{"compound": "orthorhombic Co₃Ni₂PtW₂", "space_group": "Pmm2", "system": "+0.75% axial strain in the [001] direction", "method": "N12", "volume [Å³ per atom]": 12.1}
{"compound": "monoclinic Cl₆InY", "space_group": "C2/c", "method": "PET-MAD-S 1.6+D3(BJ) (machine-learned potential)", "volume [Å³ per atom]": 28.3}
{"compound": "K2BaIrO5", "space_group": "Immm", "system": "+1% biaxial strain in the (001) plane", "method": "MACE-MPA-0 (machine-learned potential)", "volume [Å³ per atom]": 17.0}
{"compound": "tetragonal FeGaMn₂", "space_group": "P4/mmm", "method": "MS2", "volume [Å³ per atom]": 11.9}
{"compound": "monoclinic La₄Se₃Si₃Y₂", "space_group": "C2/m", "method": "r²SCAN", "volume [Å³ per atom]": 28.3}
{"compound": "SiSn", "space_group": "P-3m1", "method": "r²SCAN", "volume [Å³ per atom]": 27.1}
{"compound": "orthorhombic Cd₃La₂Pt₃", "space_group": "Amm2", "method": "DFT-LDA", "volume [Å³ per atom]": 21.5}
{"compound": "tetragonal CuLi₈", "space_group": "I4/mmm", "method": "GGA-PBEsol", "volume [Å³ per atom]": 17.4}
{"compound": "Ta8Nb2MnMo", "space_group": "I4/mmm", "method": "SevenNet-0 (machine-learned potential)", "volume [Å³ per atom]": 17.5}
{"compound": "monoclinic Al₃CoCu₂LiScTa", "space_group": "Pm", "method": "r²SCAN", "volume [Å³ per atom]": 15.0}
{"compound": "hexagonal Ba₄O₉Ta₂", "space_group": "P6₃/m", "system": "at a pressure of 8 GPa", "method": "r²SCAN", "volume [Å³ per atom]": 16.4, "measured": "Ba4O9Ta2 (P63/m) at ambient pressure: volume 17.83 Å³/atom (diffraction)"}
{"compound": "tetragonal Al₄AsGaN₄", "space_group": "I4̄m2", "system": "+1.5% axial strain in the [001] direction", "method": "r2SCAN+rVV10", "volume [Å³ per atom]": 12.5}